DFT results

r2SCAN gives cubic AgPdMg$_{2}$ [Fm$\bar{3}$m, No. 225] a resistivity ρ at 300 K of 4 μΩ-cm.
PBEsol predicts that rhombohedral CuLaGe$_{2}$ [R$\bar{3}$m, No. 166] has a resistivity ρ at 300 K of 35 μΩ-cm.
PBEsol gives orthorhombic Al$_{4}$AuPdY$_{2}$ [Amm2, No. 38] a resistivity ρ at 300 K of 24 μΩ-cm.
PBEsol gives TaNi3Al2 [P4/mmm] a resistivity ρ at 300 K of 13 μΩ-cm.
r2SCAN predicts that AlB2-type VB2 [P6/mmm] has a resistivity ρ at 300 K of 8 μΩ-cm. As measured, it has a resistivity of 13 μΩ cm (295 K, handbook value).
r2SCAN gives hexagonal InNi$_{2}$Ag [P6$_{3}$/mmc, No. 194] (remark: doubtful) a resistivity ρ at 300 K of 12 μΩ-cm.
PBEsol gives tetragonal SnZnTi$_{2}$ [I$\bar{4}$m2, No. 119] (remark: doubtful) a resistivity ρ at 300 K of 54 μΩ-cm.
PBEsol predicts that orthorhombic Al$_{2}$GaCuLa [Imm2, No. 44] (on the lattice of LaPdGaAl2) has a resistivity ρ at 300 K of 18 μΩ-cm.
r2SCAN predicts that tetragonal Zr$_{2}$TiSi$_{2}$ [P4/mbm, No. 127] has a resistivity ρ at 300 K of 48 μΩ-cm.
r2SCAN gives rhombohedral Y$_{2}$AsTe [R$\bar{3}$m, No. 166] a resistivity ρ at 300 K of 25 μΩ-cm.
PBEsol gives orthorhombic Sc$_{2}$Si$_{3}$ [Fdd2, No. 43] a resistivity ρ at 300 K of 51 μΩ-cm.
PBEsol predicts that rhombohedral GaNiPdBa [R3m, No. 160] has a resistivity ρ at 300 K of 27 μΩ-cm.
PBEsol gives tetragonal AgAuPtTi [I$\bar{4}$m2, No. 119] a resistivity ρ at 300 K of 57 μΩ-cm.
PBEsol predicts that cubic NbSi [P2$_{1}$3, No. 198] has a resistivity ρ at 300 K of 45 μΩ-cm.
r2SCAN gives Sr2Al3Ge [Pmm2] a resistivity ρ at 300 K of 44 μΩ-cm.
PBEsol predicts that hexagonal V$_{4}$C$_{2}$PS [P$\bar{6}$m2, No. 187] has a resistivity ρ at 300 K of 30 μΩ-cm.